DFT results

compound  symmetry  system  functional  remark  result  experiment
Cu4SO3  I-42m  -  HSE06  -  DOS near EF (about ±0.4 eV) 0.381 states/eV per atom; ω_max(Γ) of the simulation cell 492.9 cm-1; alloy formation enthalpy from the P42/mmc parent compounds CuO and CuS 73.78 meV/atom  -
AlSbO2  C2/m  -  r2SCAN  -  DOS near EF (about ±0.4 eV) 0.145 states/eV per atom; ω_max(Γ) of the simulation cell 627.2 cm-1  -
InAl2GaP2Bi2  Amm2  -  r2SCAN  -  DOS near EF (about ±0.4 eV) 0.064 states/eV per atom; ω_max(Γ) of the simulation cell 370.3 cm-1; alloy formation enthalpy from the Amm2 parent compounds InGa3P2Bi2 and InAl3P2Bi2 1.668 meV/atom  -
W3Nb2MoRu3Ni3  P-1  -  HSE06  doubtful: the average over energy may be far from the value at the Fermi level itself, and can even change the other way  DOS near EF (about ±0.4 eV) 0.490 states/eV per atom  -
Ca3Mg2Al  P4/mmm  -  PBEsol  -  DOS near EF (about ±0.4 eV) 0.696 states/eV per atom  -
LaCeIr2Ga6  Amm2  -  HISS  -  DOS near EF (about ±0.4 eV) 0.524 states/eV per atom  -
TaNbPt2Au8  C2/m  on the lattice of TaNbPt2Pd8  r2SCAN  -  DOS near EF (about ±0.4 eV) 0.599 states/eV per atom  -
Hf2SiPTe2  P-4m2  -  LDA  -  DOS near EF (about ±0.4 eV) 0.236 states/eV per atom  -
W3S8O  Cmmm  at 4 GPa  GFN1-xTB (tight binding)  -  DOS near EF (about ±0.4 eV) 0.435 states/eV per atom  -
HfTi2S3  P-62c  -  HSE06  -  DOS near EF (about ±0.4 eV) 0.113 states/eV per atom; isotropic shear modulus μ (Hill approximation) 107.2 GPa; polycrystalline Young's modulus (Hill) 262.1 GPa; ω_max(Γ) of the simulation cell 393.2 cm-1; alloy formation enthalpy from the P-6m2 parent compounds TiS and HfS 17.80 meV/atom; ν_VRH 0.222  -
orthorhombic PtSi  -  -  OFR2  -  DOS near EF (about ±0.4 eV) 0.240 states/eV per atom  -
MgMnPt2  Pmmm  +1.5% uniaxial strain along [110]  PBEsol  -  DOS near EF (about ±0.4 eV) 0.384 states/eV per atom; ω_max(Γ) of the simulation cell 309.9 cm-1; largest local magnetic moment (spin contribution) 3.875 Bohr magnetons; ΔE vs. the undeformed cell 1.447 meV/atom; uniaxial stress (tension positive) 1.890 GPa  -
AuNiSn4  P4/mmm  -  WC  -  DOS near EF (about ±0.4 eV) 0.470 states/eV per atom  -
Y6Pd2LiZn3  I4mm  on the lattice of Y6Pd2LiAg3  PBEsol  -  DOS near EF (about ±0.4 eV) 0.758 states/eV per atom  -
FeVO4  F222  -  r2SCAN+rVV10  -  DOS near EF (about ±0.4 eV) 0.157 states/eV per atom; largest local magnetic moment (spin contribution) 3.797 Bohr magnetons  FeVO4 (P-1): ordered moment 4.51 μB (for Fe, the largest of three sites, along the ellipse's major axis, at 2 K, by neutron diffraction)
IrRhPt10  C2/m  -  r2SCAN  -  DOS near EF (about ±0.4 eV) 1.445 states/eV per atom  -